DFT results

[r²SCAN] AlAg2BTe4 (space group I-4): B0 = 54 GPa
[GGA-PBEsol] Nb5SeS4 (space group P-6m2): ρ = 7.16 g cm⁻³, formation energy with respect to competing phases = 62 meV per atom, N(EF) = 0.67 per eV per atom
[r²SCAN] rutile HfO2, (100) slab: specific surface energy = 1.49 J/m2
[perturbation theory (r2SCAN+U)] zinc nickel oxide Zn2Ni3O8 (space group C2/m): high-frequency dielectric constant used as input to AMSET = 8.9
[r²SCAN] Rb10Cu2Cd3Sn3Sb2 (space group Cmcm): modulus of rigidity (G) = 7 GPa, Young's modulus = 18 GPa
[r2SCAN's bands fitted to HSE06's (with spin-orbit coupling)] MgTe (space group P63/mmc), temperature: 900, bands: hse06, carriers: electrons, doping: 19: HSE06+SOC band gap of the bands used = 1.27 eV
[r2SCAN+rVV10] ZnIn (space group P63/mmc), (10-10) surface: workfunction = 4.13 eV
[GGA-PBEsol] technetium silicide Tc5Si3 (space group I4/mcm), (101) slab: specific surface energy = 2.29 J/m2
[r2SCAN, with independent particles] tantalum tungsten nickel boride TaWNi2B2 (space group Pmn21): extinction coefficient k of the film at 193 nm = 2.29, 193 nm refractive index (RI) of the film = 2.06, thickness needed to block 193 nm light to OD 3 = 46 nm
[TASK] ordered Ga0.5Al0.5Ge0.5Si0.5As (space group P3m1): calculated direct–fundamental bandgap difference (TASK) = 0.29 eV
[r2SCAN+rVV10] ordered LiIn0.75Al0.25Ge (space group P-43m): cell volume per atom = 19.8 Å^3/atom
[r²SCAN] ZrBiBaRbCs2Te3 (space group P21/c): formation energy from the elements = -1.19 eV per atom
[r²SCAN] LiAg3 intermetallic (space group I4/mmm): cell volume per atom = 16.6 Å^3/atom
[r²SCAN] YBi intermetallic (space group P-6m2), (11-22) slab: specific surface energy = 0.69 J/m2
[Boltzmann equation in r2SCAN] HgCu2SiTe4 (space group I-4), temperature: 300: r2SCAN BTE lattice thermal conductivity at 300 K, averaged over x, y and z = 1.80 W/mK, smallest principal value of the lattice thermal conductivity tensor at 300 K from the Boltzmann transport equation with r²SCAN = 1.62 W/mK, ratio of maximum to minimum directional lattice thermal conductivity at 300 K from the Boltzmann transport equation with the r2SCAN functional = 1.16, mean relative spectral width of the phonon modes at 300 K from Boltzmann transport theory at the r²SCAN level = 2.74 %, off-diagonal share of the lattice thermal conductivity at 300 K from r2SCAN Boltzmann transport = 4.02 %
[r2SCAN+rVV10] bismuthinite (Bi2S3) (space group Pnma), (100) surface: ionisation energy = 5.79 eV
[r²SCAN] ScMn3Co8Si4 (space group Pm-3m): cell volume per atom = 11.2 Å^3/atom
[strained cells' stresses (r2SCAN+rVV10)] Ag2Au2SiSe4 (space group C2), temperature: 900, bands: hse06, carriers: holes, doping: 19: longitudinal elastic constant cl (input to AMSET) = 59 GPa
[Boltzmann equation in r2SCAN] GaAl4As5 (space group I-4), temperature: 300: average κL (r2SCAN, 300 K) = 46.0 W/mK, smallest principal value of the lattice thermal conductivity tensor at 300 K from the Boltzmann transport equation with r²SCAN = 44.26 W/mK, ratio of maximum to minimum directional lattice thermal conductivity at 300 K from the Boltzmann transport equation with the r2SCAN functional = 1.06, mean relative spectral width of the phonon modes at 300 K from Boltzmann transport theory at the r²SCAN level = 0.31 %, off-diagonal share of the lattice thermal conductivity at 300 K from r2SCAN Boltzmann transport = 0.23 %
[r2SCAN+rVV10] InSiSe3 (space group P-31m): modulus of rigidity (G) = 19 GPa, Young's modulus = 47 GPa
[r2SCAN, at 300 K with vibrations] Al2Be3Si6O18 (space group P6/mcc): V(300 K) from r2SCAN with phonon contributions = 11.76 Å^3/atom [observed: volume 11.63 Å³/atom (diffraction)]
[r²SCAN] ordered ZnAs0.5P0.5 (space group Pca21): formation energy from the elements = -0.22 eV per atom
[r²SCAN] Hf2B2C (space group R-3m): B0 = 247 GPa
[r²SCAN] C36 Zn2Mg (space group P63/mmc): ρ = 5.37 g cm⁻³, formation energy with respect to competing phases = 6 meV per atom, cohesive energy of the solid = 1.71 eV per atom, N(EF) = 0.21 per eV per atom [observed: Zn2Mg (η', distorted Ni2In (B8_2) type, P21/m): density 4.34 g/cm³ (density from lattice constants, precipitate in Al-Zn-Mg alloy, electron diffraction)]